* AgZn3GaS5 [P1]: r2SCAN+rVV10 formation energy from the elements -0.8 eV per atom
* Cu2SiTe3 [Cc]: HSEsol formation energy from the elements -0.2 eV per atom
* Bi₆Zn₂Ru₈O₂₇ [C2, No. 5]: r²SCAN formation energy from the elements -1.2 eV per atom
* Na₂HgO₂ [I4/mmm, No. 139]: r2SCAN+rVV10 formation energy from the elements -1.2 eV per atom
* Ti₆InBi [Amm2, No. 38]: PBEsol formation energy from the elements -0.2 eV per atom
* Li4Mn2Ti3V3O16 [P1]: r2SCAN+U formation energy from the elements -2.7 eV per atom
* ErAgS₂ [I4₁md, No. 109]: HSE06+D3 formation energy from the elements -1.6 eV per atom
* Cu₂Al₂Se₃S [C2, No. 5]: HSE06 formation energy from the elements -0.9 eV per atom
* Li₃OCl [Pm-3m, No. 221]: r²SCAN formation energy from the elements -2.0 eV per atom
* KNaGdNbO₅ [P4/nmm, No. 129]: r²SCAN formation energy from the elements -2.9 eV per atom
* MAX-phase V₂GaN: PBEsol formation energy from the elements -0.9 eV per atom
* Ti₂AlSi₃ [Amm2, No. 38]: PBEsol formation energy from the elements -0.6 eV per atom
* Ge₃Sb₄O₁₂ [I-43d, No. 220]: r²SCAN formation energy from the elements -1.6 eV per atom
* Ca₃In₂O₆ [Pmc2₁, No. 26]: HSE06 formation energy from the elements -2.4 eV per atom
* Sc₅Si₂S₂ [Cmce, No. 64]: r²SCAN formation energy from the elements -1.3 eV per atom
* double perovskite Sr₂NiUO₆: r2SCAN+U formation energy from the elements -3.0 eV per atom
* B3 BeS: r²SCAN formation energy from the elements -1.2 eV per atom [experiment: formation enthalpy = -56.1 kcal/mol (298 K)]
* ilmenite-type CdSnO₃: r2SCAN+U formation energy from the elements -1.7 eV per atom
* RbMo₃Br₇ [Cc, No. 9]: r2SCAN+U+rVV10 formation energy from the elements -0.8 eV per atom
* 1T-TiS₂ [P-3m1, No. 164]: vdW-DF3-opt2 formation energy from the elements -1.4 eV per atom [experiment: formation enthalpy = -1.475 eV/atom (powder, combustion calorimetry)]
* PbS [Pnma, No. 62]: HSE06+D3 formation energy from the elements -0.6 eV per atom [experiment: PbS (Fm-3m): formation enthalpy = -100 kJ/mol, or -0.518 eV/atom (298 K)]
* MgTiV(PO₄)₃ [R3c, No. 161]: r2SCAN+U formation energy from the elements -2.8 eV per atom
* Ca4Sb2O9 [P-3c1]: r²SCAN formation energy from the elements -2.6 eV per atom
* BaSi4O9 [P321]: r²SCAN formation energy from the elements -3.1 eV per atom
* Sr₃Sb₄O₁₂ [Im-3m, No. 229]: r²SCAN formation energy from the elements -2.1 eV per atom
* Rb2BaO2 [Pbcn]: r²SCAN formation energy from the elements -1.7 eV per atom
* CaMgPb [Pnma]: r2SCAN+rVV10 formation energy from the elements -0.6 eV per atom
* Ruddlesden-Popper Ba2ZrO4 [I4/mmm]: r²SCAN formation energy from the elements -3.4 eV per atom
* IrSi [P2₁3, No. 198]: r²SCAN formation energy from the elements -0.6 eV per atom [experiment: IrSi (Pnma): formation enthalpy = -128 kJ/mol (298 K)]
* GaSn₂Sb [I-42d, No. 122]: r2SCAN+rVV10 formation energy from the elements 0.0 eV per atom
* La₃SnTe₂ [C2/c, No. 15]: r²SCAN formation energy from the elements -1.6 eV per atom
* Tl4SiS4 [Cc]: r2SCAN+rVV10 formation energy from the elements -0.6 eV per atom